rhombohedral yttrium oxyfluoride (space group R-3m, no. 166) by GGA-PBEsol → cell length a 3.761 Å, cell parameter along the c axis 18.74 Å, mass density 5.378 g/cm³, nearest-neighbor distance averaged over all atoms 2.296 Å, smallest first-neighbour distance of oxygen 2.241 Å, largest O–ligand distance in the first coordination shell 2.246 Å; vs experiment: a = 3.82, c = 18.97 Å, density 5.23 g/cm³ (rhombohedral, powder, X-ray density, X-ray diffraction)
BaAlSi (space group P-6m2, no. 187) by optB88-vdW → cell volume per atom 28.0 Å³/atom
Janus SnSSe (space group P3m1), +3% biaxial strain in the (0001) plane by SevenNet-l3i5+D3(BJ) (machine-learned potential) (remark: without LO-TO splitting) → highest-frequency Γ mode without LO–TO splitting 285 cm^-1
PdAuInSb (space group P3m1) by PET-OMAD-S (machine-learned potential) → E_f -0.32 eV/atom
zinc-blende boron nitride, +2% biaxial strain in the (111) plane by GGA-PBEsol → cell length a 3.652 Å, mass density 3.386 g/cm³, nearest-neighbor distance averaged over all atoms 1.559 Å, smallest first-neighbour distance of boron 1.559 Å, largest B–ligand distance in the first coordination shell 1.589 Å, lattice strain perpendicular to the (111) planes -0.321 %; vs experiment: unstrained BN (cubic, F-43m): density 3.48 g/cm³ (theoretical full density); unstrained BN (zincblende, F-43m): a = 3.615 Å (298 K)
rock-salt ScAs (space group Fm-3m), at 15 GPa by r²SCAN → cell volume per atom 18.1 Å³/atom; vs experiment: ScAs (Fm-3m) at ambient pressure: volume 20.39 Å³/atom (diffraction)
ordered Nb0.75Ta0.25N (space group P-6m2, no. 187) by AM05 → E_f -1.23 eV/atom
B2 AuZn by LDA (remark: doubtful) → mean Fermi speed 15.37 10⁵ m/s
fcc calcium, -1% biaxial strain in the (111) plane by GGA-PBEsol (remark: doubtful) → electron-phonon coupling strength λ 0.145
carbon (C) (space group Fd-3m, no. 227) by revPBE → CBM effective mass 0.40 mₑ; vs experiment: electron mass 0.386 m_e (diamond, single crystal, conductivity, time-resolved cyclotron resonance)
Ni4GeSi3 (space group R3) by PET-OMAD-S (machine-learned potential) → cell volume per atom 11.5 Å³/atom
Na2HgS2 (space group I4/mmm) by r²SCAN → calculated E_gap 1.94 eV